DFT results

## CaC2-type LuC2
BLYP results
formation energy: -0.23 eV per atom
expt.: formation enthalpy -117 kJ/mol (298 K)

## PrNi in Cmcm
revTPSS results
formation energy: -0.20 eV per atom
expt.: formation enthalpy -56.2 kJ/mol (298 K, high temperature calorimetry)

## wadeite-type K2Si4O9
PBE0 results
formation energy: -2.74 eV per atom
expt.: K2Si4O9 (triclinic, P-1): formation enthalpy -4315.8 kJ/mol, or -2.982 eV/atom (298 K)

## Os2La in P6_3/mmc
rVV10 results
formation energy: -0.08 eV per atom

## HfCs2F6 in P-3m1
rev-vdW-DF2 results
formation energy: -3.58 eV per atom

## Na2SO3 in P-3
r²SCAN+D3 results
formation energy: -1.86 eV per atom
expt.: formation enthalpy -1090 kJ/mol (trigonal, 298 K)

## scheelite-type KIO4
PBEsol results
formation energy: -0.74 eV per atom
expt.: formation enthalpy -461 kJ/mol, or -0.796 eV/atom (298 K)

## chalcopyrite LiInTe2 in I-42d
rev-vdW-DF2 results
formation energy: -0.60 eV per atom

## InHg7S6Cl5 in P-1
PBEsol results
formation energy: -0.49 eV per atom

## D024 Pd3Ti in P6_3/mmc
r2SCAN results
formation energy: -0.65 eV per atom
expt.: formation enthalpy -260 kJ/mol, or -0.6737 eV/atom (powder, direct synthesis calorimetry)

## AlRe2 in I4/mmm
vdW-DF3-opt2 results
formation energy: -0.24 eV per atom

## D03-ordered AlFe3
BEEF-vdW results
formation energy: -0.19 eV per atom
expt.: formation enthalpy -0.202 eV/atom (assessed experimental data)